NiTa2P3F3 (Cm) by LDA (remark: doubtful: the gap is so narrow that the bands may be crossed or inverted) → calculated smallest valence-to-conduction band gap at the same k-point 0.308 eV
SiMoO5 (Amm2) by PET-OMAD-S (machine-learned potential) → lowest optical-branch frequency at the BZ center (negative for an imaginary mode) 123.0 cm-1
hexagonal GaN (#194) by rev-vdW-DF2 → calculated electronic band gap 1.32 eV [experiment: GaN (wurtzite, P63mc): band gap = 3.44 eV (300 K)]
tetragonal BiSbO$_4$ (#115) by MACE-MPA-0 (machine-learned potential) → V/N 13.0 Å³/atom [experiment: BiSbO4 (C2/c): volume = 12.86 Å³/atom (293 K, diffraction)]
tetragonal K$_3$Ta$_2$NbS$_9$ (#123) by MACE-MPA-0 (machine-learned potential) → formation energy from the elements -0.96 eV atom⁻¹
tetragonal LiZnSb (#129) by PBE → formation energy from the elements -0.32 eV atom⁻¹
trigonal GeC (#156), biaxial ε$_∥$ = -3%, (0001) plane by PBEsol+D3(BJ) → V/N 11.3 Å³/atom
monoclinic RuCoNiGe$_6$ (#12) by MACE-MPA-0 (machine-learned potential) → formation energy from the elements -0.15 eV atom⁻¹
orthorhombic WMoS$_6$ (#65) by r2SCAN (remark: doubtful: it includes the strain energy of another functional's geometry) → formation energy from the elements -0.11 eV atom⁻¹
orthorhombic Au$_3$Ag (#59) by LAK → density of states N(E) averaged over approximately E$_F$ ± 0.2 eV 0.293 states/eV per atom
tetragonal Ge$_2$ZrTiO$_6$ (#123) by PBEsol → V/N 12.6 Å³/atom
hexagonal Cu$_4$MgPb (#187), at 10 GPa by LDA → density of states N(E) averaged over approximately E$_F$ ± 0.2 eV 0.173 states/eV per atom
InAl2Bi3 (P3m1) by PBEsol (remark: doubtful) → Hill shear modulus 12.71 GPa, VRH Young's modulus 34.51 GPa, elastic modulus C$_{11}$ 55.96 GPa, elastic modulus C$_{12}$ 40.37 GPa, elastic modulus C$_{13}$ 24.03 GPa, elastic modulus C$_{33}$ 74.59 GPa
orthorhombic Cs$_2$PtI$_3$F$_3$ (#42) by PBEsol (remark: without LO-TO splitting) → highest phonon wavenumber at q = 0 (without LO–TO splitting) 529 cm-1
rhombohedral BiScO$_3$ (#161), using the BiFeO$_3$ cell parameters by PBEsol → calculated smallest valence-to-conduction band gap at the same k-point 3.016 eV
B2 NiAl (Pm-3m), -1.5% biaxial strain in the (111) plane by PBEsol → V/N 11.5 Å³/atom [experiment: unstrained NiAl (Pm-3m): volume = 11.96 Å³/atom (diffraction)]
zinc-blende AlAs (F-43m), +2.25% biaxial strain in the (001) plane, other dimensions held by PBEsol → mean NN distance 2.497 angstrom, shortest bond length from Al to its first coordination sphere 2.497 angstrom, distance from aluminum to the furthest atom in its first coordination sphere 2.497 angstrom
trigonal InVCSn (#156), at 1 GPa by PBE → magnetic moment per atom 0.13 μB/atom
hexagonal MoFeGe (#189) by r2SCAN (remark: not the ground state; doubtful: it includes the strain energy of another functional's geometry) → formation energy from the elements 0.03 eV atom⁻¹
HfTiSe4 (P21/m), P21/m order with 25% unlike pairs by HSE06 (remark: doubtful: it includes the strain energy of another functional's geometry) → energy measured from that of the P21/m ordering with an unlike-pair fraction of 50% -4.853 meV/atom
rhombohedral Hg$_2$STe (#160), using the Cd$_2$STe cell parameters by PET-OMat-S (machine-learned potential) (remark: without LO-TO splitting) → highest phonon wavenumber at q = 0 (without LO–TO splitting) 230 cm-1
HfWO4 (P21) by r2SCAN → V/N 10.8 Å³/atom
NbP (I41md), +2.25% biaxial strain in the (001) plane, other dimensions held by PBE0 (remark: doubtful: the step to a band edge, which was taken from another method's bands, may not hold here) → calculated electronic band gap 0.66 eV [experiment: unstrained NbP (I41md): band gap = 0 eV (a metal, no gap)]
triclinic PtPdSe$_2$S$_2$ (#2) by rev-vdW-DF2 (remark: doubtful: the gap is so narrow that the bands may be inverted) → electron effective mass 0.67 m_e